Simulation summary

1. Ca4O10Zr3 (I4/mmm, tetragonal): rigid-ion Morse (force field) cell volume per atom 14.2 A^3/atom
2. CHf2NNb2 (P3m1, trigonal): MACE-MPA-0 (machine-learned potential) cell volume per atom 15.0 A^3/atom
3. cubic perovskite silver tantalate: LDA single-crystal elastic constant C44 54.93 GPa, ν (Hill average) 0.327, aggregate compressional wave velocity VP 6.261 km/s, speed of sound (shear waves, polycrystal) 3.173 km/s, θD from elastic constants 461.0 K
4. Co4Ga3Zn (R-3m, rhombohedral): PBEsol ΔEf -0.29 eV per atom
5. cobalt monoboride (CoB) (I4_1/amd, tetragonal), +1% biaxial strain in (001), no Poisson relaxation: MACE-MPA-0 (machine-learned potential) energy difference ΔE with respect to the unstrained lattice 2.840 meV per atom, average in-plane stress (σxx + σyy)/2 (tensile > 0) 5.687 GPa
6. Br2CoCrS2, atomically thin sheet, +2% uniaxial strain along the shortest lattice vector: LDA IP 5.75 eV
7. Ca2IrO4 (P4/mmm): r²SCAN (remark: doubtful: a missing or small moment may come from starting with too little spin, or none) electronic density of states near the Fermi level (within about 0.4 eV) 0.721 states/eV per atom
8. magnesium antimonate (MgSb2O6) (C2/m, monoclinic): r²SCAN (remark: doubtful) orientationally averaged effective hole mass (harmonic average) 3.851 m₀
9. PdTeSe (Pmn21): WC electronic density of states near the Fermi level (within about 0.2 eV) 0.489 states/eV per atom
10. C7H5NO5 (P-1, triclinic), biaxially strained by -0.8% in the (100) plane: r²SCAN+rVV10 orientationally averaged effective hole mass (harmonic average) 3.223 m₀, energy difference ΔE with respect to the unstrained lattice 0.100 meV per atom, average in-plane stress (σxx + σyy)/2 (tensile > 0) -0.220 GPa
11. TiNb2AlC2 (P63/mmc): HISS bulk modulus 223 GPa
12. CaGa4O7 (C2/c), +1.5% uniaxial strain along [010]: WC calculated Eg^dir 2.608 eV
13. Ge6S3Se2Te (Cm, monoclinic), biaxially strained by +1.2% in the (001) plane: WC (remark: doubtful: the gap is so narrow that the bands may be crossed or inverted) calculated energy gap 0.14 eV
14. Si2CN4 (Aea2), -4.5% biaxial strain in the (010) plane, other dimensions held: PET-OMat-S (machine-learned potential) energy difference ΔE with respect to the unstrained lattice 33.66 meV per atom, average in-plane stress (σxx + σyy)/2 (tensile > 0) -8.821 GPa
15. gadolinium niobate (GdNbO4) (I4_1/a, tetragonal): PBEsol cell volume per atom 12.5 A^3/atom
16. IrSbTe (P2_13, cubic), biaxially strained by +1% in the (111) plane: PBEsol orientationally averaged effective hole mass (harmonic average) 0.273 m₀, energy difference ΔE with respect to the unstrained lattice 3.383 meV per atom, average in-plane stress (σxx + σyy)/2 (tensile > 0) 2.458 GPa
17. γ-TiCu (P4/nmm), +0.75% shear strain between [001] and [100]: PBEsol electronic density of states near the Fermi level (within about 0.2 eV) 0.602 states/eV per atom, mean Fermi speed 3.915 10⁵ m/s, energy difference ΔE with respect to the unstrained lattice 0.240 meV per atom, τ_shear 0.726 GPa
18. Cl3CoNa (Cmc2_1, orthorhombic): rev-vdW-DF2 ΔEf -1.16 eV per atom
19. FeGaIr2 (Fm-3m, cubic), P = 6 GPa: optB86b-vdW+SOC net magnetic moment μ 1.04 Bohr magnetons per atom
20. C2TiZr2 (Immm, orthorhombic), biaxially strained by +1% in the (001) plane: HSE06 cell volume per atom 14.5 A^3/atom
21. FeNi9Zn2 (P4/mmm), -3% biaxial strain in the (001) plane: PBEsol+DMFT calculated energy gap 0.00 eV
22. MgO6Pb2Re (Fm-3m, cubic): PBEsol cell volume per atom 12.4 A^3/atom
23. As2SiSn (I-42d, tetragonal): HSE06 electronic density of states near the Fermi level (within about 0.2 eV) 0.050 states/eV per atom
24. C38H40Cl6N6O2S2 (P-1, triclinic): rVV10 lattice constant a 8.149 Å, cell parameter along the c axis 13.98 Å, crystallographic density Dx 1.485 g/cc, mean distance to the closest neighbouring atom 1.205 Å, min. Cl–1NN distance 1.783 Å, longest Cl–neighbour distance in the first coordination sphere 1.794 Å [experiment: a = 8.365, b = 10.028, c = 14.09 Å (single crystal, 173 K, single-crystal X-ray diffraction, on the paper's own axes)]
25. GeNiS3 (P-31m, trigonal): HSE06 (remark: doubtful: it includes the strain energy of another functional's geometry) ΔEf -0.28 eV per atom
26. CdMnS2 (Cm, monoclinic): PBEsol (remark: doubtful) orientationally averaged effective hole mass (harmonic average) 0.860 m₀
27. Cu4Si (I4/m, tetragonal), +1% [110] uniaxial strain, lateral dimensions fixed: HSE12 calculated energy gap 0.00 eV
28. Li2PbSi (F-43m, cubic): WC ΔEf -0.01 eV per atom
29. Al8Ta2W (C2/m, monoclinic): r²SCAN cell volume per atom 15.5 A^3/atom
30. Cu5Lu (F-43m, cubic): PBEsol (remark: without LO-TO splitting) maximum zone-center phonon frequency (no LO-TO splitting) 336 cm⁻¹
31. Mo4Ru6CoNi (Cm), -1.5% uniaxial strain along [001]: HSE06 calculated energy gap 0.00 eV
32. CdK2S4Si (I-42m, tetragonal): PET-MAD-S 1.6 (machine-learned potential) cell volume per atom 28.0 A^3/atom